Calculations on ScZrTaO<sub>6</sub> [P-31c] with DD-r²SCANH yield a calculated min. direct gap of 5.865 eV.
With GW (G₀W₀@HSE06), we obtain for InGaPSb [P3m1] a calculated min. direct gap of 0.706 eV.
Calculations on C<sub>4</sub>H<sub>9</sub>NO<sub>4</sub>S [Pc] with HSE03 yield a calculated min. direct gap of 5.474 eV.
Calculations on C<sub>8</sub>H<sub>7</sub>BrO<sub>2</sub> [P-1] (at 4 GPa) with DSH yield a calculated min. direct gap of 4.254 eV.
Calculations on Ba<sub>2</sub>TlPCl<sub>2</sub> [P-6m2] with DFT-PBEsol yield a calculated min. direct gap of 0.678 eV.
With QSGW, we obtain for cubic trihafnium tetranitride [I-43d] ((110) biaxial strain, ε = -1.5%) a calculated min. direct gap of 1.991 eV. Measurements on unstrained Hf3N4 (I-43d) find a band gap of 2.05 eV (soft X-ray absorption and emission spectroscopy).
Calculations on ZrMo2O8 [P-3m1] (+2% uniaxial strain along [1-100]) with DD-RSH-CAM yield a calculated min. direct gap of 6.225 eV.
Calculations on ZnSiP2 [Pna21] with r²SCANh yield a calculated min. direct gap of 2.306 eV and a median ħω of optical transitions of 5.431 eV. As measured, ZnSiP2 (chalcopyrite, I-42d) has a smallest direct gap of 2.98 eV (A transition, pseudodirect material).
With GLLB-SC, we obtain for Hf<sub>2</sub>N<sub>2</sub>Se [Immm] a calculated min. direct gap of 3.461 eV.
Calculations on LuScCu2O2Se2 [P4mm] (at 10 GPa) with WC yield a calculated min. direct gap of 1.630 eV.
With LMBJ, we obtain for magnesium metagermanate (MgGeO<sub>3</sub>) [P2<sub>1</sub>/m] (uniaxial strain ε = +1.5% along [010]) a calculated min. direct gap of 5.846 eV. In experiments on unstrained MgGeO3 (Pbca), the optical gap is 5.68 eV (polycrystal, 295 K, diffuse reflectance).
Calculations on PbHgSSe [P3m1] with GW (G₀W₀@HSE06) yield a calculated min. direct gap of 1.558 eV.